At the DFT (PBEsol) level, hexagonal Sc₄InC₂S (P6̄m2) shows an incompressibility of 104 GPa.
According to r2SCAN meta-GGA, orthorhombic AgCuGa₂Se₄ (Amm2) has an incompressibility of 63 GPa.
At the DFT (PBEsol) level, monoclinic Ba₃Sr₃Ir₃AlGa₂ (Cm) shows an incompressibility of 24 GPa.
At the DFT (PBEsol) level, HgAl2Se2 (C2/m) shows an incompressibility of 20 GPa.
At the DFT (PBEsol) level, tetragonal ScTiSi (P4/nmm) shows an incompressibility of 109 GPa.
According to MACE-MPA-0 (machine-learned potential), orthorhombic TiSi₃O₈ (Immm) has an incompressibility of 257 GPa.
At the MACE-MPA-0 (machine-learned potential) level, tetragonal YCu₂O₄ (I4₁/a) shows an incompressibility of 148 GPa.
At the rev-vdW-DF2 level, rock-salt germanium selenide shows an incompressibility of 62 GPa. Experimentally, GeSe (Pnma) has a bulk modulus of 37.9 GPa.
According to r2SCAN meta-GGA, tetragonal Ti₂Ni₂AlBi (I4̄2d) has an incompressibility of 128 GPa.
According to PET-OMat-S (machine-learned potential), tetragonal HfTaMnAu₉ (I4/mmm) has an incompressibility of 134 GPa.
According to EAM (force field), orthorhombic Co₂Cu₅Al (Pmm2) has an incompressibility of 99 GPa.
According to PET-OMat-S (machine-learned potential), orthorhombic TiTaW₂ (Imm2) has an incompressibility of 206 GPa.
According to r2SCAN meta-GGA, rhombohedral Sc₂IrPt₃ (R3̄m) has an incompressibility of 206 GPa.
According to MACE-MPA-0 (machine-learned potential), Pd3PtNi6 (Pm) has an incompressibility of 188 GPa.
According to HSE06 hybrid DFT, triclinic Na₂In₂AsP (P1̄) has an incompressibility of 33 GPa.
At the SevenNet-0 (machine-learned potential) level, monoclinic BaSr₅S₂Te₂Se₂ (Pm) shows an incompressibility of 38 GPa.
According to PET-OMAD-S (machine-learned potential), Zr6N6TeS2 (P-31m) has an incompressibility of 156 GPa.
At the DFT (PBEsol) level, tetragonal IrInO₄ (I4₁md) shows an incompressibility of 209 GPa.
At the PET-MAD-S 1.6 (machine-learned potential) level, TiTa2W2Mo4 (C2/m) shows an incompressibility of 183 GPa.
At the SevenNet-0 (machine-learned potential) level, rhombohedral Sc₂AsO (R3̄m) (remark: doubtful: it relaxed to a cell whose proportions differ from the given one's by over 8%) shows an incompressibility of 116 GPa.
At the HSE06 hybrid DFT level, double perovskite Ba₂MgMoO₆ shows an incompressibility of 134 GPa.
At the r2SCAN meta-GGA level, Ir5Rh4Co (P4/mmm) (remark: doubtful) shows an incompressibility of 316 GPa.
At the MACE-MPA-0 (machine-learned potential) level, monoclinic SnGe₅Se₃Te₃ (Cm) shows an incompressibility of 27 GPa.
According to DFT (PBEsol), tetragonal Lu₂SeS (P4/mmm) has an incompressibility of 102 GPa.
According to HSE06 hybrid DFT, MnIn (P4/mmm) (remark: doubtful) has an incompressibility of 59 GPa.
At the SevenNet-l3i5 (machine-learned potential) level, tetragonal TiAl₈ (I4/mmm) shows an incompressibility of 93 GPa.
At the DFT (PBEsol) level, hexagonal TiNb₂N₃ (P6̄m2) shows an incompressibility of 315 GPa.
According to r2SCAN+rVV10, monoclinic Mg₂MnIBr₅ (Cm) has an incompressibility of 20 GPa.
At the EAM (force field) level, tetragonal ZrPd₂Al₅ (I4/mmm) (remark: doubtful: it relaxed to a cell whose proportions differ from the given one's by over 8%) shows an incompressibility of 94 GPa.
According to HSE06 hybrid DFT, LaPt2Zn2 (I4/mmm) has an incompressibility of 109 GPa.
At the PET-OMat-S (machine-learned potential) level, tetragonal Zr₃Fe₂Cu (P4/mmm) shows an incompressibility of 129 GPa.
According to PET-OMAD-S (machine-learned potential), cubic SrCdNi₆O₈ (Pm3̄) has an incompressibility of 192 GPa.